Calculated properties

We ran r²SCAN+rVV10 on Ima2 Ca2Al2O5(110) on Fm-3m MgS(100) and found that its work of separation (WoS) is 0.987 J/m^2, its smallest cross-interface atomic separation is 1.94 Å and its interface dipole (ID) is -0.325 eV. When the Nb$_{2}$CS$_{2}$/1L WSSe (S side down) contact is calculated with r²SCAN+rVV10, the work of separation without relaxation is 0.360 J/m^2, the interlayer spacing at the contact is 3.14 Å, the work function Φ of the contact is 5.78 eV and the vacuum level shift on adding the 2D layer is -0.966 eV. We ran r²SCAN+rVV10 on cubic Fe$_{3}$O$_{4}$(100) on orthorhombic perovskite BaTiO$_{3}$(100) and found that its smallest cross-interface atomic separation is 1.91 Å and its interface dipole (ID) is -0.891 eV. We ran r²SCAN+rVV10 on Pbam Ru5Si3(010) on I-42d MgSiAs2(110) and found that its smallest cross-interface atomic separation is 2.33 Å and its interface dipole (ID) is 0.0905 eV. We ran r²SCAN+rVV10 on Pm-3m ScPt(110) on P63mc AlN(10-10) (remark: this method failed a lab check: work of separation) and found that its work of separation (WoS) is 2.04 J/m^2. When cubic ZnS(100) on tetragonal ZnGa$_{2}$S$_{4}$(100) is calculated with r²SCAN+rVV10, the work of separation (WoS) is 1.97 J/m^2, the smallest cross-interface atomic separation is 2.22 Å and the interface dipole (ID) is 0.590 eV. When cubic FeSi(100) on tetragonal Cu$_{2}$ZnSiTe$_{4}$(001) is calculated with r²SCAN+rVV10, the work of separation (WoS) is 1.87 J/m^2, the smallest cross-interface atomic separation is 2.40 Å and the interface dipole (ID) is 0.494 eV. When P4/nmm SrHCl(001) on I4/mmm Ca2ZnN2(001) is calculated with r²SCAN+rVV10 with HSE06 band edges, the band offset VBM(SrHCl) − VBM(Ca$_{2}$ZnN$_{2}$) is -4.33 eV and the band offset CBM(SrHCl) − CBM(Ca$_{2}$ZnN$_{2}$) is -0.890 eV. We ran r²SCAN with HSE06 band edges on MoSi2 on InP(001) (remark: this method failed a lab check: a barrier's change between two contacts on one III–V crystal; this method failed a lab check: a barrier's change between two nitrides or other such compounds on Si or Ge) and found that its n-type barrier height is 0.408 eV and its p-type barrier height is 0.928 eV. When trigonal NiTe$_{2}$(0001) on bct In(101) is calculated with r²SCAN+rVV10, the work of separation (WoS) is 0.796 J/m^2, the smallest cross-interface atomic separation is 3.08 Å and the work function difference (NiTe$_{2}$ minus In) is 0.695 eV. We ran r²SCAN+rVV10 with HSE06 band edges on the AuAl$_{2}$(111)/1L SnO contact (remark: the sheet didn't stay whole; this method failed a lab check: a barrier's change between two contacts, against spectra) and found that its n-type barrier height is 1.61 eV and its p-type barrier height is 2.37 eV. When hexagonal GaN(11$\bar{2}$0) on cubic ZnSe(110) is calculated with r²SCAN+rVV10, the work of separation (WoS) is 0.869 J/m^2, the smallest cross-interface atomic separation is 1.96 Å and the interface dipole (ID) is -0.307 eV. When a hexagonal KSnAs(10$\bar{1}$0)/orthorhombic LaYO$_{3}$(001) heterostructure is calculated with r²SCAN+rVV10 with HSE06 band edges, the band offset VBM(KSnAs) − VBM(LaYO$_{3}$) is 3.20 eV and the band offset CBM(KSnAs) − CBM(LaYO$_{3}$) is -2.29 eV. We ran r²SCAN+rVV10 on body-centered cubic Na(100) on cubic BaZrO$_{3}$(100) and found that its smallest cross-interface atomic separation is 2.68 Å and its interface dipole (ID) is 0.747 eV. We ran r²SCAN+rVV10 on TiSi$_{2}$(111) (Fddd) on tetragonal SnO$_{2}$(110) (remark: this method failed a lab check: work of separation) and found that its work of separation (WoS) is 1.54 J/m^2. When cubic YPt$_{3}$(111) on hexagonal MoSe$_{2}$(0001) is calculated with r²SCAN+rVV10 (remark: this method failed a lab check: work of separation), the work of separation (WoS) is 1.17 J/m^2. We ran r²SCAN+rVV10 on hexagonal LaBr$_{3}$(10$\bar{1}$0) on tetragonal LaCuOSe(100) and found that its work of separation (WoS) is 0.374 J/m^2, its smallest cross-interface atomic separation is 2.87 Å and its interface dipole (ID) is 0.565 eV. When a hexagonal SrTa$_{4}$O$_{11}$(10$\bar{1}$2)/monoclinic TiS$_{3}$(001) heterostructure is calculated with r²SCAN+rVV10 with HSE06 band edges, the band offset VBM(SrTa$_{4}$O$_{11}$) − VBM(TiS$_{3}$) is -0.964 eV and the band offset CBM(SrTa$_{4}$O$_{11}$) − CBM(TiS$_{3}$) is 2.86 eV. When CuAl2-type iron distannide is calculated with r2SCAN meta-GGA, the atomic volume is 19.2 A^3/atom. In experiments on it, the volume is 18.97 Å³/atom (diffraction). When PtTeSe on PdSe2 is calculated with r²SCAN+rVV10 with HSE06 band edges (remark: this method failed a lab check: barrier for holes), the band offset VBM(PdSe$_{2}$) − VBM(PtTeSe) is -0.418 eV. We ran r²SCAN+rVV10 on P63/mmc Ti3AlC2(0001) on I-43d Cu15Si4(110) and found that its work of separation (WoS) is 3.76 J/m^2, its smallest cross-interface atomic separation is 2.46 Å and its work function difference (Ti$_{3}$AlC$_{2}$ minus Cu$_{15}$Si$_{4}$) is 0.198 eV. When a tetragonal Tb$_{2}$O$_{2}$Te(101)/hexagonal WSe$_{2}$(0001) heterostructure, lattice match 2 is calculated with r²SCAN+rVV10 with HSE06 band edges (remark: 4f levels left out), the band offset VBM(Tb$_{2}$O$_{2}$Te) − VBM(WSe$_{2}$) is 1.19 eV and the band offset CBM(Tb$_{2}$O$_{2}$Te) − CBM(WSe$_{2}$) is 1.54 eV. We ran r²SCAN+rVV10 on triclinic HfZrO$_{4}$(001) [baddeleyite (001)] on sillenite-type Bi$_{12}$GeO$_{20}$(100) and found that its work of separation (WoS) is 1.38 J/m^2, its smallest cross-interface atomic separation is 2.03 Å and its interface dipole (ID) is 1.12 eV. We ran r2SCAN meta-GGA on LaInO in P4/nmm and found that its formation energy is -2.28 eV/atom.